| Crystal | Space group | Case | Method | Result | expt. |
|---|---|---|---|---|---|
| orthorhombic VCrB4 | No. 51 | - | PBEsol | formation enthalpy -0.59 eV/atom | - |
| AgAu2Al3In | Amm2 | on the lattice of AgCu2Al3In | LDA | average DOS within approximately ±0.4 eV of the Fermi level 0.353 states/eV per atom | - |
| C18H10Cl2 | P-1 | at 2 GPa | r2SCAN+D3(BJ) | first-shell H bond distance (max.) 1.082 Å; volumetric change -9.887 % | - |
| cubic CsPbBr3 | - | - | PBEsol | volume per atom 40.4 A^3/atom | volume = 40.45 Å³/atom (diffraction) |